Rb2ScSi4O10F (I4/m): calculated and measured properties

Volume: calculated: r2SCAN meta-GGA 14.77 Å³/atom | expt.: 14.63 Å³/atom (298 K, diffraction)